First-principles data

Crystal & Space group & System & Method & Remark & Workfunction [eV] & experiment \\
\hline
CuO & P42/mmc & (101) surface, 7.6 Å film & DFT-r2SCAN & - & 5.45 & CuO (tenorite, C2/c): work function = 5.3 eV \\
CoPt2Ni2 & Imm2, #44 & (010) face, thickness t = 3.6 Å & DFT-r2SCAN & - & 4.89 & - \\
VOBr & - & two-dimensional crystal & PBE+rVV10L+U & doubtful: the run may have ended in a false, metastable or unconverged electronic or spin state & 5.49 & - \\
MgCuAl2 & - & (001)-oriented film, about 11 Å thick, with thallium in place of the outermost aluminum & r2SCAN+D4 & - & 4.17 & - \\
Si2CGe & P3m1, #156 & (11-20) face, thickness t = 5.1 Å & DFT-PBE & - & 4.93 & - \\
Hf2Au & - & (001)-oriented film, about 12 Å thick, with zirconium in place of the outermost hafnium & DFT-PBE & - & 4.07 & - \\
1T-VTe2 & - & two-dimensional crystal, thickness of 4 layers & DFT (LDA) & - & 4.98 & VTe2 (P-3m1): work function = 4.7 eV (film, 1 layer, (001) face, 300 K, synchrotron photoemission) \\
HfMoN2 & P-6m2, #187 & (11-20) face, thickness t = 4.4 Å & DFT-PBEsol & - & 3.94 & - \\
W2MoTaN4 & P3m1, #156 & (11-20) face, thickness t = 4.3 Å & DFT-PBE & - & 4.10 & - \\
Ru3Ga & P63/mmc, #194 & (0001) face, thickness t = 6.5 Å & BLYP & - & 4.27 & - \\
hcp Hf & P63/mmc & (10-10) surface, 11.1 Å film & DFT-PBE & - & 3.90 & Hf (hcp, P63/mmc): work function = 3.9 eV (photoemission) \\
FeB-type TiSi & Pnma & (100) surface, 6.5 Å film & DFT-PBEsol & - & 3.01 & - \\